formula, space group, case, method, remark, volume [Å³/atom], experiment
Sc3GaN, "Pm-3m, cubic", -, DFT (PBE), -, 16.9, -
ordered Zn0.75Cd0.25O, "Cmm2, orthorhombic", -, rev-vdW-DF2, -, 11.0, -
rock-salt ScS, Fm-3m, -, DFT (PBE), -, 17.8, volume 17.23 Å³/atom (diffraction)
zinc-blende Si0.5Ge0.5, -, under 2 GPa, PET-OMat-S (machine-learned potential), -, 21.4, -
RbLiF2, C2/c, +1% uniaxial strain along [100], PET-MAD-S 1.6 (machine-learned potential), -, 15.6, unstrained RbLiF2 (C2/c): volume 15.92 Å³/atom (diffraction)
LiTlIn2C2, "P-6m2, hexagonal", -, PET-MAD-S 1.6 (machine-learned potential), -, 18.4, -
ZrMoS4, "P-6m2, hexagonal", -, GFN1-xTB (tight binding), doubtful: it relaxed to a cell whose proportions differ from the given one's by over 8%, 19.5, -
MgTi2O5, "Pmmn, orthorhombic", -, AM05, -, 12.1, MgTi2O5 (Cmcm): volume 11.37 Å³/atom (diffraction)
CdSb, "Pbca, orthorhombic", -, r²SCAN+D4, -, 29.0, volume 28.46 Å³/atom (diffraction)
Ru, -, -, PET-MAD-S 1.6 (machine-learned potential), -, 13.5, volume 13.57 Å³/atom (diffraction)
Mg3Ru2, "P4_132, cubic", (001) in-plane biaxial strain of +0.5%, PET-OMAD-S (machine-learned potential), -, 16.4, "unstrained Mg3Ru2 (P4132): volume 16.68 Å³/atom (293 K, diffraction)"
ThIr2Si2, P4/nmm, +3% biaxial strain in the (001) plane, DFT (PBEsol), -, 17.5, -
CoAg3Cu2Sn6, "P-3m1, trigonal", [11-20] axis strained uniaxially by +2%, PET-OMat-S (machine-learned potential), -, 21.3, -
MnFe4, "I4/mmm, tetragonal", (001) in-plane biaxial strain of +2%, DFT (PBE), doubtful, 11.6, -
RhTi5Al6, P4/mmm, -, r2SCAN meta-GGA, -, 15.7, -
FePtNi2, "R-3m, rhombohedral", [0001] axis strained uniaxially by -0.5%, DFT (PBEsol), -, 12.1, -
GeO, "P4/nmm, tetragonal", under 0.5 GPa, r²SCAN+rVV10, -, 13.4, -
rock-salt LaSb, Fm-3m, -, SevenNet-l3i5 (machine-learned potential), -, 35.1, volume 34.17 Å³/atom (diffraction)
Hf2TiGeSi4, "Pm, monoclinic", [010] axis strained uniaxially by +2.4%, DFT (PBE), -, 17.0, -
ordered Zr0.5Ti0.5Si, "Pmmm, orthorhombic", under 2 GPa, DFT (PBEsol), -, 15.6, -
Mn3Ni3Sn2, "Pm, monoclinic", [100] axis strained uniaxially by +2.4%, DFT (PBE), -, 14.3, -
ScPb2TaO6, Amm2, +3.6% biaxial strain in the (010) plane, DFT (PBEsol), -, 14.3, -
ZrVN2, R-3m, -, DFT (PBEsol), -, 10.1, -
A15-type V3Ge, -, (001) in-plane biaxial strain of -1.5%, DFT (PBEsol), -, 12.9, unstrained V3Ge (Pm-3n): volume 13.55 Å³/atom (diffraction)